TlFeOF2 (space group P4/mmm) by r2SCAN => CB to CB+1 separation ΔE at the CBM k-point 0.50 eV, m*_DOS,h 3.39 m0, hole effective mass in the lightest direction 1.11 m0, maximum eigenvalue of the hole effective-mass tensor 2.18 m0, splitting between the top two valence bands at the VBM 0.03 eV, minimum energy separation to the next conduction band for states near the CBM 0.50 eV
Li4TcO5 (space group I4/m) by r2SCAN => volume 8.5 Å³/atom
(100) Nb12AlGe2Te surface (space group Fm-3) by PBEsol => surface energy γ 2.29 J m⁻²
Y2NbRu3 (space group P4/mmm) by r2SCAN => net magnetic moment μ 0.00 μ_B/atom
SrZnO2 (space group Pnma) by r2SCAN => calculated VBM–CBM gap 2.78 eV [experimental value: SrZnO2 (Pnma): band gap 3.95 eV (nanostructure, optical absorption edge)]
AuAlGeSe4 (space group Pc) by at 0 K, r²SCAN => largest clamped electro-optic coefficient 6.29 pm/V, n³r^S in the optimum orientation 139.9 pm/V, maximum clamped n³r/ε (ε along the applied field) 12.81 pm/V
M'-YTaO4 (space group P2/c), temperature: 300 by Boltzmann equation in r²SCAN => avg. lattice thermal conductivity (LTC) at 300 K with the r2SCAN meta-GGA 6.4 W/mK, smallest eigenvalue of the κ_L tensor at 300 K (r2SCAN-BTE) 4.56 W/mK, lattice thermal conductivity anisotropy ratio κ_max/κ_min at 300 K (BTE, r2SCAN) 1.69, ⟨Γ/ω⟩ (phonon BTE, r2SCAN, 300 K) 1.9 %, fraction of the phonon thermal conductivity carried by interband tunneling at 300 K (r2SCAN BTE) 5 %
LiPdCuGe (space group F-43m) by r2SCAN => formation energy per atom -0.36 eV per atom
Y2Ru2I (space group P6_3/mmc) by r²SCAN+rVV10 (remark: the magnetic order is undecided) => net magnetic moment μ 0.24 μ_B/atom
Ge2BrCl3 (space group Pc) by optB86b-vdW => calculated VBM–CBM gap 2.82 eV
rhombohedral Ba2BiSbO6 by HSE06 => net magnetic moment μ 0.00 μ_B/atom
Os4Rh3B4 (space group Fmmm) by PBE => net magnetic moment μ 0.00 μ_B/atom
CdSiSe2S (space group C2/m) by r²SCAN with independent particles and HSE06's gap, at 589 nm => birefringence at 589 nm (if below the direct band gap) 0.108, sub-direct-gap refractive index n(589 nm) 2.46
PtCu4Al2 (space group I4/mmm) by r²SCAN, for the best-conducting or the mean polarisation (remark: above a zero of ε1 at 4.90 eV that is too damped to count) => ħω_p of the lowest plasmon (most conductive polarisation or polarisation average) 17.15 eV
ZnNbO2N (space group Cc) by the learned potential PET-MAD, at its own relaxed structure and not DFT's => mean atomic volume of the MLFF-optimized structure 11.24 Å³/atom, MLIP formation energy (MLIP-relaxed structures) -1.768 eV per atom, MLIP energy above competing phases (MLIP-relaxed structures) 84 meV per atom
NaZr2CO2 (space group P-3m1), wavelength: 633, thickness: 10 by r²SCAN, from the optical spectrum => plasma frequency of the Drude term 4.33 eV
half-Heusler LaAuPb by r2SCAN => formation energy per atom -0.87 eV per atom
TaH (space group Cccm) by r2SCAN => electron-phonon resistivity at 300 K 8.7 μΩ cm
KTh2N3 (space group Immm) by PBEsol, of the electrons alone, at long wavelengths => refractive index 2.763, refractive index anisotropy (Δn) 0.243
NaInTe2 (space group I4/mcm) by r²SCAN+rVV10 (remark: without LO-TO splitting) => highest optical phonon frequency at Γ 194 cm-1
Na3TaO4 (space group C2/m), gap: HSE06, wavelength: 589, thickness: 500 by r²SCAN with independent particles and HSE06's gap => polarization anisotropy of the absorption onset 0.54 eV, absorption coefficient at 589 nm 0.00 per μm, ε_∞ (IPA) 2.84, Abbe number (ν_d) 41.0
Li2ZrF6 (space group P4_2/mnm) by r2SCAN => electronic dielectric constant 2.20, frequency of the lowest-lying optical mode 57 cm-1, max. Gamma-point phonon frequency (incl. LO/TO splitting) 639 cm-1, polar coupling factor 1/ε(∞) − 1/ε(0) 0.339
PbNbNBr4 (space group C2) by r²SCAN+rVV10 => splitting between the top two valence bands at the VBM 1.31 eV, minimum energy separation to the next conduction band for states near the CBM 1.72 eV, closest approach in energy of the top valence band to the next lower band around the VBM 1.15 eV, average in-plane electron effective mass 0.64 m0
Ni2BeSi (space group Fm-3m) by r2SCAN => electron-phonon resistivity at 300 K 7.9 μΩ cm
Pd3HgTlSe2 (space group R-3m) by r2SCAN => volumetric mass density 10.14 g/cm3, energy relative to competing phases 7 meV per atom, crystal binding energy relative to isolated atoms 3.20 eV per atom, D(E_F) 0.44 per eV per atom
KEuS2 (space group R-3m) by time-dependent LDA => TDDFT principal electron energy-loss peak position 13.0 eV
Ti3O4 (space group I4/mmm), wavelength: 633, thickness: 10 by r²SCAN, from the optical spectrum => plasma frequency of the Drude term 5.98 eV
SrLa2Ga2O7 (space group I4/mmm) by r2SCAN => static k value 30.0
HfAs2Se2 (space group R-3m) by r²SCAN+D4 => volume 24.9 Å³/atom
Y2NbO4N (space group Pnma) by r²SCAN+rVV10 => volume 13.8 Å³/atom
M′-SmTaO4 by r²SCAN, with a core hole => average O 1s binding energy (core-hole method) 527.87 eV, ΔE_B of O 1s (max − min over sites) 0.36 eV
Cs3CuTiSe4 (space group P2/c) by r2SCAN => volumetric mass density 3.98 g/cm3, energy relative to competing phases 14 meV per atom, crystal binding energy relative to isolated atoms 3.62 eV per atom